{"formula": "MgNb3O6", "sg": "C2/m", "xc": "r2SCAN", "average volume per atom [Å³/atom]": 11.7}
{"formula": "CaZrAsN", "sg": "P4/nmm", "xc": "r2SCAN", "average volume per atom [Å³/atom]": 21.2}
{"formula": "Sr2GeN2", "sg": "Cmce", "xc": "r2SCAN+rVV10", "average volume per atom [Å³/atom]": 18.5, "expt.": "Sr2GeN2 (P42/mbc): volume = 18.74 Å³/atom (diffraction)"}
{"formula": "VPdP8", "sg": "P-31c", "xc": "r2SCAN", "average volume per atom [Å³/atom]": 15.5}
{"formula": "Mg6Sn2Si", "sg": "Immm", "xc": "r2SCAN", "average volume per atom [Å³/atom]": 24.2}
{"formula": "Na2Mn2As2O7(AsO4)", "sg": "P1", "xc": "r2SCAN+U", "average volume per atom [Å³/atom]": 14.2}
{"formula": "Li5TlS4", "sg": "P-3m1", "xc": "PBEsol", "average volume per atom [Å³/atom]": 18.3}
{"formula": "Ti2CBi2", "sg": "P63/mmc", "xc": "r2SCAN", "average volume per atom [Å³/atom]": 20.9}
{"formula": "AgNiF4", "sg": "I-4m2", "xc": "r2SCAN+U", "average volume per atom [Å³/atom]": 13.8}
{"formula": "FeVO4", "sg": "F-43m", "xc": "PBE", "average volume per atom [Å³/atom]": 23.2, "expt.": "FeVO4 (Cmcm): volume = 11.86 Å³/atom (diffraction)"}
{"formula": "Rb2HfI6", "sg": "Fm-3m", "xc": "r2SCAN+rVV10", "average volume per atom [Å³/atom]": 41.9}
{"formula": "C14 CaMg2", "xc": "r2SCAN", "average volume per atom [Å³/atom]": 28.3, "expt.": "volume = 28.62 Å³/atom (diffraction)"}